{"compound": "hafnium tantalum tungsten carbide HfTa2W2C5", "space_group": "No. 44", "method": "PET-OMat-S (machine-learned potential)", "volume [Å3/atom]": 11.1}
{"compound": "Ga5InP4As2", "space_group": "Cm", "method": "DFT (PBEsol)", "volume [Å3/atom]": 21.7}
{"compound": "Ag-Cu-Ni-Sn compound Ag3Cu2NiSn2", "space_group": "No. 25", "system": "-2.25% biaxial strain in the (001) plane", "method": "DFT (LDA)", "volume [Å3/atom]": 15.3}
{"compound": "titania", "space_group": "No. 62", "method": "MACE-MPA-0 (machine-learned potential)", "remark": "doubtful", "volume [Å3/atom]": 17.3, "experimental value": "TiO2 (P42/mnm): volume = 10.39 Å³/atom (300 K, diffraction)"}